Simulation summary

When Ir2MnF12 (I-42d) is calculated with r2SCAN, the calculated gap between occupied and unoccupied bands at the sampled k-points (may overestimate the band gap, reported as 0 below 0.1 eV) is 0.22 eV.
We ran PBEsol on a sheet of In2SeS (+2% biaxial strain in its plane) (remark: doubtful) and found that its electron affinity is 4.99 eV.
When ordered Mg0.75Zn0.25O (Pmm2) is calculated with vdW-DF-cx, the calculated energy band gap is 1.91 eV.
We ran PBEsol on NaLi3Se2 (Cmme) (remark: doubtful) and found that its directionally averaged hole effective mass (harmonic mean) is 2.095 mₑ.
When K2TaNbO6 (Amm2) (+1.5% isotropic strain within the (001) plane) is calculated with PBEsol, the cell volume per atom is 13.0 Å^3/atom.
We ran rSCAN on Ru5NiGe3Si3 (Imm2) (+1.6% [010] uniaxial strain) and found that its N(E) within ~0.4 eV of EF is 0.399 states/eV per atom.
We ran PBE on CsSrBr3 (Pm-3m) (on the lattice of CsCaBr3) and found that its Poisson's ratio from the Hill-averaged bulk and shear moduli is 0.336.
When Ti2NbVSe8 (Pmmm) is calculated with PBE, the N(E) within ~0.4 eV of EF is 0.547 states/eV per atom, the spin polarization near the Fermi level is 33.09 % and the maximum atom-resolved spin moment is 1.204 μB.
We ran optB88-vdW on 1T-HfS2 (P-3m1) (strained +2.25% in shear between [1-100] and [11-20]) (remark: without LO-TO splitting) and found that its highest-frequency Γ mode without LO–TO splitting is 327 1/cm. In experiments on unstrained HfS2 (P-3m1), the highest zone-centre phonon is 338 cm⁻¹ (Raman at room temperature).
When In3AlB2N6 (Cm) (at 10 GPa) is calculated with r2SCAN, the me* is 0.27 mₑ.
When ordered Sc0.75In0.25N (C2/m) (+1.5% isotropic strain within the (001) plane) is calculated with PBE (remark: without LO-TO splitting), the highest-frequency Γ mode without LO–TO splitting is 584 1/cm.
When Bi2InN3 (Immm) is calculated with PET-OMAD-S (machine-learned potential), the frequency of the lowest Γ-point optical mode (negative values denote imaginary frequencies) is -218.8 1/cm.
When CsI (Fm-3m) (+3% biaxial strain in the (001) plane) is calculated with PBE, the me* is 0.36 mₑ. When unstrained CsI (CsCl type, Pm-3m) is measured, the electron mass is 0.96 m_e (polaron mass).
We ran PBE on WSiC2 (P-4m2) and found that its cell volume per atom is 12.0 Å^3/atom.
We ran r2SCAN+D3(BJ) on K2SrH2Br2 (P4/mmm) (at 2 GPa) and found that its unit cell dimension a is 4.535 Å, its c is 9.491 Å, its density is 2.788 g cm⁻³, its mean nearest-neighbor separation is 2.747 Å, its shortest Sr–neighbor distance in the first coordination shell is 2.267 Å and its d_max from Sr to its first coordination shell is 2.267 Å.
When Na2NiF5 (C2/m) is calculated with r2SCAN, the calculated gap between occupied and unoccupied bands at the sampled k-points (may overestimate the band gap, reported as 0 below 0.1 eV) is 1.07 eV.